Calculated properties

Task: estimate the MACE-MPA-0 (machine-learned potential) result for Fe5Mn3 (space group I4/mmm).
Answer: elastic constant C44 144.2 GPa, Poisson's ratio (Hill average) 0.190, longitudinal speed of sound in a polycrystal 5.148 km/s, transverse speed of sound in a polycrystal 3.186 km/s and elastic Debye temperature 468.0 K

Task: estimate the MACE-MPA-0 (machine-learned potential) result for Mn₃IrRhSe₈ (space group Cm) (at 4 GPa) (remark: not the ground state).
Answer: volume 19.6 Å³ per atom

Task: estimate the WC result for PtAgCuAl (space group Pmmm) (+0.75% shear strain between [010] and [100]).
Answer: calculated band gap 0.00 eV

Q: What does SevenNet-0 (machine-learned potential) give for RbPbBi (space group P63mc)?
A: The volume is 45.3 Å³ per atom.

Q: What does r2SCAN+rVV10 give for MnB₂GeO₆ (space group R3̄) (spins ferromagnetic)?
A: The largest spin moment on one atom is 4.454 μB.

Q: What does r²SCAN give for Bi₂RuFeO₆ (space group P4/mmm) (at 20 GPa)?
A: The lattice constant a is 5.418 Å, the lattice constant c is 3.793 Å, the density is 10.01 g/cm³, the mean distance to the nearest neighbour is 2.060 Å, the shortest distance from Bi to its first shell of neighbours is 2.696 Å and the longest distance from Bi to its first shell of neighbours is 2.709 Å.

Task: estimate the BEEF-vdW result for GdZn₂Ge₂ (space group I4/mmm).
Answer: density of states within about 0.2 eV of the Fermi level 0.399 states/eV per atom, spin polarisation near the Fermi level -22.16 % and largest spin moment on one atom 6.708 μB

Q: What does PBEsol give for Rh₃ReAs₄ (space group Pm)?
A: The calculated band gap is 0.00 eV.

Q: What does r²SCAN give for SrLa₂ZrO₆ (space group R3̄)?
A: The hole mass (harmonic mean over directions) is 1.753 m_e.

Q: What does PBEsol give for potassium cyanide (space group R3m) (at 20 GPa) (remark: doubtful)?
A: The hole mass (harmonic mean over directions) is 2.527 m_e.

Q: What does HSE06+D3 give for α-tetrafluoromethane (space group C2/c) (remark: doubtful: the cell may not be fully relaxed)?
A: The density is 2.179 g/cm³.

Q: What does BEEF-vdW give for VNb (space group Pmm2)?
A: The density of states within about 0.2 eV of the Fermi level is 1.726 states/eV per atom.

Task: estimate the HSE12 result for TiTaIrNi₅ (space group Pmm2) (-1.5% biaxial strain in the (010) plane).
Answer: calculated band gap 0.00 eV

In the lab, BaLa2MnS5 (I4/mcm) shows an ordered moment of 4.21 μB (for Mn, at 7 K, by neutron diffraction, on a powder).
Task: estimate the PBE0 result for BaLa₂MnS₅ (space group I4/mcm) (spins alternating (101) planes).
Answer: calculated smallest direct gap 3.034 eV and largest spin moment on one atom 4.322 μB

Task: estimate the PBEsol+SOC result for LuAlSi₂ (space group P3̄m1).
Answer: density of states within about 0.2 eV of the Fermi level 0.270 states/eV per atom

Task: estimate the r²SCAN result for AgInSn (space group R3m).
Answer: formation energy 0.13 eV per atom

Q: What does r²SCAN give for Sc2PbZrO6 (space group R3)?
A: The formation energy is -3.26 eV per atom.

Q: What does MS-PBEl give for BaTi₂InO₆ (space group Cm)?
A: The net magnetic moment is 0.10 μB per atom.

Q: What does PBEsol give for IrPt₄ (space group Immm)?
A: The density is 21.79 g/cm³, the mean distance to the nearest neighbour is 2.726 Å, the lattice constant a is 2.766 Å, the lattice constant b is 3.882 Å, the lattice constant c is 13.80 Å and the mean distance from the Pt site to its 12 nearest neighbours is 2.760 Å.

Q: What does r²SCAN give for In3Al4P4As3 (space group R3m) (at 1.5 GPa)?
A: The hole mass (harmonic mean over directions) is 0.274 m_e.

Q: What does rVV10 give for C₆H₈N₂O₂ (space group P2₁/c) (at 2 GPa)?
A: The lowest optical phonon at the zone centre (negative if imaginary) is 59.98 cm⁻¹.

Task: estimate the HSE06 result for Mn₂Zr₂CSi₂ (space group I4/mmm).
Answer: net magnetic moment 1.07 μB per atom

Task: estimate the HSE06 result for Si7Ge2Sn5 (space group R3m) (at 2 GPa).
Answer: calculated band gap 0.48 eV

Task: estimate the HSE06 result for ScTaP₂ (space group P4/mmm) (on the lattice of ScZrP2).
Answer: calculated band gap 0.00 eV